Computed values

We ran HSE06 on Mg19P2N10Te (space group P63/mmc) and found that its calculated band gap is 1.78 eV.

When TaNbMoAu (space group P4/nmm) is calculated with r2SCAN, the calculated band gap is 0.00 eV.

We ran HSE06 on BiHfTaO6 (space group Pna21) and found that its calculated band gap is 4.88 eV.

When La2Sn2O5 (space group Cmme) is calculated with r2SCAN+rVV10, the calculated band gap is 1.70 eV.

When K3Na(SeS)(CO3) (space group P3) is calculated with HSE06, the calculated band gap is 2.96 eV.

When Tl2SrAs2O7 (space group R-3m) is calculated with HSE06, the calculated band gap is 4.97 eV.

We ran r2SCAN+rVV10 on Cu3As2 (space group C2/m) and found that its calculated band gap is 0.00 eV.

We ran r2SCAN+rVV10 on V2AlAs3 (space group P63/mmc) and found that its calculated band gap is 0.00 eV.

We ran r2SCAN on ZrTiMn3Ni (space group R3) and found that its calculated band gap is 0.00 eV.

We ran PBEsol on NbMn4Al8 (space group I4/mmm) and found that its calculated band gap is 0.00 eV.

We ran r2SCAN on YRhTiO5 (space group Cmc21) and found that its calculated band gap is 1.00 eV.

We ran HSE06 on Sr3ScInSb4 (space group Pmn21) and found that its calculated band gap is 1.11 eV.

When CdMoN2 (space group P63/mmc) is calculated with r2SCAN, the calculated band gap is 0.00 eV.

We ran r2SCAN+rVV10 on Sn2Mo3O8 (space group R3m) and found that its calculated band gap is 1.31 eV.

When Ga2MoSe6 (space group P1) is calculated with r2SCAN+rVV10, the calculated band gap is 0.40 eV.

When Hf2Os5Al3 (space group R-3m) (ISPIN = 1) is calculated with r2SCAN, the calculated band gap is 0.00 eV.

When MoCrAl4 (space group Pmmm) is calculated with r2SCAN, the calculated band gap is 0.00 eV.

When Fe5AsN4 (space group P1) is calculated with r2SCAN+rVV10, the calculated band gap is 0.00 eV.

When Sr2Ca2NiMnNb2O12 (space group Cc) is calculated with r2SCAN, the calculated band gap is 0.82 eV.

We ran r2SCAN on Ta3Sn (space group Pm-3n) and found that its calculated band gap is 0.00 eV. In experiments on it, the band gap is 0 eV (A15, a metal, no gap).

When Cu3AuTe2 (space group I4132) is calculated with HSE06, the calculated band gap is 0.10 eV.

We ran r2SCAN on Cs2AgErBr6 (space group Fm-3m) (remark: 4f levels left out) and found that its calculated band gap is 3.74 eV.

We ran HSE06 on Zn6Fe10S21 (space group P1) and found that its calculated band gap is 1.34 eV.

We ran r2SCAN+U+rVV10 on Cu2GeO4 (space group I41/a) and found that its calculated band gap is 1.92 eV.

We ran r2SCAN+rVV10 on Bi2WO6 (space group Fmm2) and found that its calculated band gap is 2.52 eV.

When MgCO3·5H2O (space group P1) is calculated with HSE06, the calculated band gap is 6.53 eV.

We ran HSE06 on MgSc2GaZrN5 (space group P3m1) and found that its calculated band gap is 1.95 eV.

We ran r2SCAN+rVV10 on InBS3 (space group C2/c) and found that its calculated band gap is 1.96 eV.

We ran HSE06 on Sc2Se3 (space group R-3c) and found that its calculated band gap is 2.01 eV. In the lab, Sc2Se3 (Fddd) shows a band gap of 2.13 eV.

When LiInSe2 (space group Pmc21) is calculated with r2SCAN+rVV10, the calculated band gap is 1.80 eV. When LiInSe2 (Pna21) is measured, the band gap is 2.8 eV (295 K, optical absorption).

When Cu3GeO5 (space group Pmma) is calculated with r2SCAN, the calculated band gap is 0.70 eV.

We ran r2SCAN on Mn3FePd4 (space group Cmmm) and found that its calculated band gap is 0.00 eV.